## antifluorite Na2O
r2SCAN+U, at 300 K with vibrations results
atomic volume at 300 K with phonon contributions (r2SCAN+U): 14.25 Å³ per atom
measured: volume 14.25 Å³/atom (diffraction)

## BaGa2GeS6 (P1)
r2SCANh results
calculated minimum direct band gap: 3.95 eV
calculated E_g^SOC: 3.84 eV
D_calc: 3.82 g/cm^3
energy above the convex hull of competing phases: -8 meV per atom
measured: BaGa2GeS6 (alloy, R3): band gap 3.23 eV; BaGa2GeS6 (trigonal, R3): band gap 3.26 eV, density 3.902 g/cm³ (X-ray density)

## BaMg2S3 (Cmcm)
G0W0 with spin-orbit coupling results
calculated bandgap: 4.0 eV

## Mn2FeAl3 (C2/m), non-spin-polarized
DFT (r2SCAN) results
calculated bandgap: 0.0 eV

## LuSc(BO3)2 (R-3)
DFT (r2SCAN) results
rigidity modulus: 77 GPa
elastic modulus: 201 GPa

## NaMgBO3 (C2/c)
DD-r2SCANH results
E_g^dir − E_g (DD-r2SCANH): 0.00 eV

## V3N2(11-23) surface (R-3c)
DFT (r2SCAN) results
specific surface energy: 2.2 J/m²

## TeSO4(021) surface (Cc)
r2SCAN+rVV10 results
specific surface energy: 0.6 J/m²

## SiS (Cmcm)
B3LYP results
calculated bandgap: 1.6 eV

## CaMgGeO4 (Pnma)
r2SCAN+rVV10 results
magnetization M: 0.0 μB per atom

## ordered Sb2Se0.75S2.25 (P-1)
r2SCAN+rVV10 results
volume per atom: 25 Å³ per atom

## NaNiIO6 (P312), (0001) surface, no spin
r2SCAN+U results
remark: may be polar
specific surface energy: 0.9 J/m²

## Ca3V2O7 (Cmc21)
r2SCAN+U results
volume per atom: 12 Å³ per atom

## Fe2CoSn3(001) surface (Cmmm)
DFT (r2SCAN) results
WF: 4.6 eV

## Ca4GdSe5 (I4/mmm)
hybrid DFT (HSE06) results
calculated bandgap: 0.0 eV

## Sr2Ti3O8 (C2/m)
hybrid DFT (HSE06) results
calculated bandgap: 4.5 eV

## CaLaZn10 (Pmmm)
DFT (r2SCAN) results
volume per atom: 17 Å³ per atom

## TmHg5 (Cmmm)
anisotropic Eliashberg theory in r2SCAN results
superconducting transition temperature from anisotropic Eliashberg theory with the r2SCAN functional: 2.5 K

## Cs2Mg3SnP4 (Cm)
hybrid DFT (HSE06) results
calculated minimum direct band gap: 0.78 eV

## Cd3BeTe4 (I-42m)
hybrid DFT (HSE06) results
calculated minimum direct band gap: 2.00 eV

## ScHf3 (P63/mmc)
the Boltzmann equation for a metal (r2SCAN, scaled by Ziman's formula, with PBEsol's spin-orbit correction) results
electrical resistivity due to phonon scattering at 77 K in the Ziman approximation, using r2SCAN with any correction for spin-orbit interaction: 8.65 micro-ohm cm

## hexagonal Li2O2 (P63/mmc)
DFT (r2SCAN) results
magnetization M: 0.0 μB per atom

## ordered Mg0.75Zn0.25Se (P-43m), temperature: 300, grain: 1
DFT (r2SCAN) results
κ_L along the highest-κ direction at 300 K (r2SCAN, BTE): 16.21 W/(m K)
Tr(κ_L)/3 of the isotopically pure material at 300 K (BTE, r2SCAN functional): 17.37 W/(m K)
4ph scattering rate Γ_4ph normalised by the total rate for heat-carrying modes at 300 K (BTE with r2SCAN force constants): 14.9 %
MFP below which phonons contribute 50% of κ_lat at 300 K (r²SCAN, BTE): 132.5 nm
κ_L along a at 300 K (BTE, r2SCAN): 16.21 W/(m K)
b-axis lattice thermal conductivity at 300 K from the Boltzmann transport equation with r2SCAN: 16.21 W/(m K)

## NiPdGe2 (P21/m)
linear response in r2SCAN results
electron-phonon interaction constant λ: 0.35